HfZrTiSe6 (R3), sheet, 1 layer; rev-vdW-DF2; electron affinity (EA): 5.43 eV
monoclinic indium monoselenide, 2D form, 2 layers; HSE06@PBE; electron affinity (EA): 3.66 eV; vs experiment: InSe (layered, R3m): electron affinity 4.45 eV (few layers)
SnSi3 (Fmm2, orthorhombic), (010) surface plane, 19.3 Å film, hydrogen-capped; optB88-vdW; electron affinity (EA): 3.95 eV
Zn5SeTe4 (R3m, rhombohedral), (11-20) surface plane, 8.5 Å film; r²SCAN; electron affinity (EA): 3.32 eV